SnGeSi6 (space group P3m1, #156), superlattice period 1 + 1; PET-MAD-S 1.6 (machine-learned potential); average volume per atom 22.1 Å³ per atom
FeCoNi (space group Pmm2, #25), superlattice period 1 + 1; PET-OMat-S (machine-learned potential); average volume per atom 11.1 Å³ per atom
cubic lanthanum titanium trioxide; MACE-MPA-0 (machine-learned potential); average volume per atom 12.4 Å³ per atom [measured: volume 12.05 Å³/atom (diffraction)]
CdHgZn2Se2Te2 (space group Pmm2, #25), superlattice period 1 + 1; Stillinger-Weber (force field); average volume per atom 28.0 Å³ per atom
Zn3Cd3S2Se2Te2 (space group Pm), 1 + 1 superlattice; DFT-PBE; average volume per atom 27.2 Å³ per atom
ZrSnSe4 (space group P3m1, #156); PBE+D3(BJ); average volume per atom 25.2 Å³ per atom
dimagnesium silicide (space group Fm-3m, #225); DFT-r2SCAN; average volume per atom 21.1 Å³ per atom [measured: volume 21.34 Å³/atom (diffraction)]
PbSnSSe (space group R3m, #160); DFT-PBE; average volume per atom 27.6 Å³ per atom
LaScAg2O4 (space group P2/m, #10), superlattice period 1 + 1; DFT-r2SCAN; average volume per atom 16.5 Å³ per atom
Cs4PdPtC4 (space group P-3m1), 2 + 2 superlattice; PET-MAD-S 1.6 (machine-learned potential); average volume per atom 29.2 Å³ per atom
ZrScRu6C2 (space group P4/mmm), 2 + 2 superlattice; SevenNet-0 (machine-learned potential); average volume per atom 13.7 Å³ per atom
CoNiSSe (space group P3m1, #156), superlattice period 1 + 1; DFT-PBEsol; average volume per atom 13.4 Å³ per atom
GaAlAs2 (space group Pmc21, #26); GFN1-xTB (tight binding); average volume per atom 22.8 Å³ per atom
W2S3Se (space group P3m1, #156); PBE+D3(BJ); average volume per atom 18.0 Å³ per atom
Ni4GeSi3 (space group Pm, #6); MACE-MPA-0 (machine-learned potential); average volume per atom 12.5 Å³ per atom
AlGaSb2 (space group P3m1, #156), superlattice period 2 + 2; DFT-r2SCAN; average volume per atom 29.2 Å³ per atom